Within SevenNet-0 (machine-learned potential), AlIn2GaO4F4 (Cm) is found to have an average volume per atom of 14.0 Å³ per atom.
GaCuAu₄As (No. 123) was studied in r2SCAN-L, where its average volume per atom equals 18.1 Å³ per atom.
TiAl (Pmma) was studied in GGA-PBEsol, where its average volume per atom equals 15.8 Å³ per atom.
Within AM05, InBr (Cmcm) is found to have an average volume per atom of 31.7 Å³ per atom. Experiment gives it a volume of 32.67 Å³/atom (diffraction).